Simulation summary

[r²SCAN+rVV10] NbWV2O8 [Cm], N substituting for O (site 4 of 8), 1 in 24 (remark: doubtful: it includes the strain energy of another functional's geometry): substitution energy = 2.81 eV
[optB88-vdW] 4Ha-TaSe₂, Pt_{Ta} center (site 1 of 3), 1 of 16 replaced (remark: doubtful: the cells may differ in a second way, such as a distortion that only some of them made, so their differences needn't come from the stated change): density of electronic states g(E) within roughly 0.4 eV on either side of the Fermi level = 0.534 states/eV per atom
[r²SCAN] WMo₃Zr₄Si₄ [C2/m, #12]: formation energy from the elements = -0.66 eV atom⁻¹
[HSE06] Ga3BN3P [P3m1], (11-20) surface, 4.8 Å film: calculated E_g (direct) = 2.096 eV
[PET-MAD-S 1.6 (machine-learned potential)] BaSi₂ (010) [C2/m, #12], 10.4 Å thick layer: γ_surf = 0.70 J m⁻²
[HSE06] HgRbSbSe₃ [P2₁/c, #14], Al_{Hg} center, 1 of 4 replaced (remark: doubtful: the k-mesh, or the interpolation on it, may be too coarse): calculated maximum gap around the Fermi energy = 1.015 eV; vs experiment: undoped HgRbSbSe3 (P21/c): band gap 1.7 eV (powder, diffuse reflectance)
[r²SCAN] Ga₆PAs₅ [C2, #5], neutral V_{Ga} center (site 2 of 3), 36-atom host supercell: calculated maximum gap around the Fermi energy = 1.095 eV, calculated energy gap between occupied and unoccupied states = 0.000 eV
[MS0] rock-salt GaN, Li_{Ga} center, 1 of 27 replaced (remark: doubtful: it includes the strain energy of another functional's geometry): substitution energy = 0.65 eV
[HSE06] Fe2Co5Ni4Pd [C2/m] (remark: doubtful: the cells may be in different spin or electronic states, so their differences needn't come from the stated change): magnetization M = 1.59 μB per atom
[LDA] IrCoPtAl [P4mm], (110) surface, 3.9 Å film (remark: doubtful: it includes the strain energy of another functional's geometry): γ_surf = 2.73 J m⁻²
[HSE12s] SnSrS₂ [P2₁/m, #11]: calculated E_g (direct) = 0.869 eV
[HISS] lithium azide (LiN₃), (010) surface plane, 11.5 Å thick layer (remark: doubtful: it includes the strain energy of another functional's geometry): γ_surf = 0.17 J m⁻²
[r²SCAN+D3(BJ)] hexagonal Na3P [P63/mmc], neutral P vacancy, 24-atom cell, P-rich (remark: doubtful: it includes the strain energy of another functional's geometry): formation energy E_f = 3.43 eV
[HSE06] CuSr₂ (101) [I4/mcm, #140], 5.1 Å thick layer (remark: doubtful: it includes the strain energy of another functional's geometry): γ_surf = 0.38 J m⁻²
[PBEsol] Cr3Si-type Mo₃Si, Ti_{Si} center, 1 of 8 replaced: substitution energy = 1.38 eV
[HSE06] Y3Mn2Ge7 [Cmmm], Si substituting for Ge (site 2 of 4), 7.14% Si: density of electronic states g(E) within roughly 0.4 eV on either side of the Fermi level = 0.398 states/eV per atom
[r²SCAN] Al₃CuAgPt [Pmm2, #25], neutral Al_{Cu} center, 24-atom host supercell: density of electronic states g(E) within roughly 0.4 eV on either side of the Fermi level = 0.364 states/eV per atom
[PBEsol] ZnRu₅Nb₄ [P4/mmm, #123], neutral Nb_{Ru} center (next to 8 Nb and 6 Ru), 40-atom host supercell (remark: doubtful: the cell isn't fully relaxed): density of electronic states g(E) within roughly 0.4 eV on either side of the Fermi level = 0.826 states/eV per atom
[BEEF-vdW] Ti3HfCN3 [Pm-3m], neutral N interstitial, 32-atom cell, from the pure elements (remark: doubtful: it includes the strain energy of another functional's geometry): formation energy E_f = 3.22 eV
[PET-OMat-S+D3(BJ) (machine-learned potential)] ZrSn3S7Se [Pm], neutral S vacancy (site 3 of 7), 36-atom cell, from the pure elements: formation energy E_f = 1.83 eV
[SOGGA] HfTiTe3 [P21/m]: calculated VBM–CBM gap = 0.00 eV
[r²SCANh] SiO2 [I-42d], Li substituting for Si, 6.25% Li: calculated maximum gap around the Fermi energy = 4.619 eV, cell spin magnetic moment = 3 Bohr magnetons, maximum site-projected spin moment = 0.570 Bohr magnetons; vs experiment: undoped SiO2 (phase not stated): band gap 8.95 eV
[PBEsol] AlPd₁₄Nb [P4/mmm, #123], neutral Nb_{Pd} center (site 5 of 5), pure-element reservoirs, 32-atom supercell: formation energy E_f = -1.37 eV
[LAK] MgAgInSe3 [Cm], (010) surface, 8.5 Å film: ionization potential = 5.99 eV
[HSE12] Ti4TaAl5 [P2/m], neutral Ta-on-Ti antisite (next to 8 Al and 4 Ti), 30-atom cell: density of electronic states g(E) within roughly 0.4 eV on either side of the Fermi level = 0.426 states/eV per atom
[HSE06] Sn₂Co [I4/mcm, #140], Ru_{Co} center, 1 of 8 replaced: density of electronic states g(E) within roughly 0.4 eV on either side of the Fermi level = 0.313 states/eV per atom
[PET-MAD-S 1.6 (machine-learned potential)] Ta7V6 [R-3m] (remark: without LO-TO splitting): highest optical phonon frequency at Γ = 289 cm^-1
[r²SCAN] Y2NBi [P4/nmm]: formation energy from the elements = -1.52 eV atom⁻¹
[LAK] RbNaS [P4/nmm], Cd substituting for Na, 1 in 8 (remark: doubtful: it includes the strain energy of another functional's geometry): substitution energy = 2.28 eV
[r²SCAN+D3(BJ)-ATM] AgLaBaS₃ [Cmcm, #63], Sb_{S} center (5-fold site), 1 of 18 replaced: substitution energy = 3.26 eV
[r²SCAN+SOC] LiBa3Ta2O9 [P-3m1], Zr substituting for Ta, 1 in 6 (remark: doubtful: it includes the strain energy of another functional's geometry): substitution energy = 2.01 eV
[LDA] ZnCaBaTe₃ [Cmcm, #63], neutral V_{Te} center (5-fold site), 36-atom host supercell: calculated maximum gap around the Fermi energy = 1.529 eV, calculated energy gap between occupied and unoccupied states = 1.529 eV